| Compound | Symmetry | Case | Method | Remark | Result | experiment |
|---|---|---|---|---|---|---|
| rhombohedral silver tin diselenide | R-3m | Sb on the Sn site, 1 in every 7 substituted | PBE | - | lattice parameter a 4.077 angstrom; lattice parameter c 19.73 angstrom; avg. dopant–NN distance (6 neighbors) 2.892 angstrom; ΔV_atom/V_atom 0.268 % | - |
| monoclinic MoWSi₄ | C2/m | (100) slab, thickness t = 12.1 Å | PBE | - | work function Φ 4.40 eV | - |
| orthorhombic SnSi₂Ge₃ | Imm2 | - | LDA | doubtful: it includes the strain energy of another functional's geometry | ΔHf 0.06 eV/atom | - |
| orthorhombic Pb₄TeS₂Se | Pmmm | - | PBEsol | - | V/N 28.5 Å³ per atom | - |
| monoclinic CrVTi₄C₄ | C2/m | neutral C monovacancy (next to 1 Cr, 3 Ti and 2 V), 30-atom host supercell | r2SCAN | - | mean density of states in a window of roughly ±0.4 eV centred on EF 0.592 states/eV per atom | - |
| monoclinic SnGeSi | C2/m | (100) slab, 18.6-Å-thick slab passivated with hydrogen | r2SCAN | - | ionization potential 4.47 eV | - |
| W2Se3Te | P3m1 | neutral W-on-Se antisite (site 3 of 3), 24-atom cell, from the pure elements | PBEsol | doubtful: it includes the strain energy of another functional's geometry | formation enthalpy 5.35 eV | - |
| Sn₂GeSSe₅ | - | Sb on the Sn site (next to 2 S and 4 Se) in a sheet, 1 in every 6 substituted | r2SCAN | - | maximum local spin moment 0.091 Bohr magnetons | - |
| tetragonal VCuOTe | P4/nmm | (100) slab, thickness t = 5.4 Å | PBEsol | - | net magnetization 0.54 μB per atom | - |
| TaNb5S4O4 | Pm | - | PBEsol | - | V/N 16.3 Å³ per atom | - |
| tetragonal lutetium nickel borocarbide | I4/mmm | - | PET-OMat-S (machine-learned potential) | - | V/N 10.5 Å³ per atom | - |
| half-Heusler niobium iron antimonide | - | - | MACE-MPA-0+D3(BJ) (machine-learned potential) | - | V/N 16.7 Å³ per atom | - |
| alpha-tin(II) oxide | P4/nmm | 2D slab, 1 ML | LDA | - | cleavage energy Ecl 0.63 J m-2 | - |
| rutile hafnium(IV) oxide | - | - | PBEsol | - | V/N 12.5 Å³ per atom | HfO2 (P21/c): volume 11.53 Å³/atom (diffraction) |
| In2GaP3 | P3m1 | (11-20) surface, 4.1 Å film | PBEsol | - | conduction band minimum below the vacuum level 3.72 eV | - |
| NbRu2Al | P4/mmm | (110) surface, 6.6 Å film | LDA | doubtful: it includes the strain energy of another functional's geometry | surface energy γ 2.70 J m-2 | - |
| trigonal Zn₃SSe₂ | P3m1 | (11-20) slab, thickness t = 8.0 Å | PBE | - | surface energy γ 0.32 J m-2 | - |
| rhombohedral Al₅Ag₂ | R-3m | (11-20) slab, thickness t = 7.2 Å | r2SCAN | - | work function Φ 4.05 eV | - |
| LiNbO3 | - | (10-11) film, about 9 Å thick, with Se for the outermost O | HSE06@PBE | - | ionization potential 7.25 eV | - |
| cubic hafnium(IV) silicate | F-43m | - | PBE | - | V/N 23.4 Å³ per atom | HfSiO4 (I41/amd): volume 10.73 Å³/atom (diffraction) |
| vacancy-ordered double perovskite cesium hexabromoplatinate(IV) | - | (110) slab, thickness t = 7.5 Å | PBE0@PBE | - | computed smallest direct gap 3.465 eV | bulk Cs2PtBr6 (Fm-3m): optical gap 1.88 eV (powder) |
| YCuAs2 | P4/nmm | (100) surface, 7.7 Å film | LDA | doubtful: it includes the strain energy of another functional's geometry | surface energy γ 1.31 J m-2 | - |
| PbSO3 | P21/m | (010) surface, 8.0 Å film | WC | doubtful: it includes the strain energy of another functional's geometry | surface energy γ 0.57 J m-2 | - |
| Mo2S3Se | Pm | sheet, 1 layer | PBE+D3(BJ) | - | computed Eg 1.69 eV | Mo2S3Se (alloy, P63/mmc): optical gap 1.79 eV (1 layer, photoluminescence) |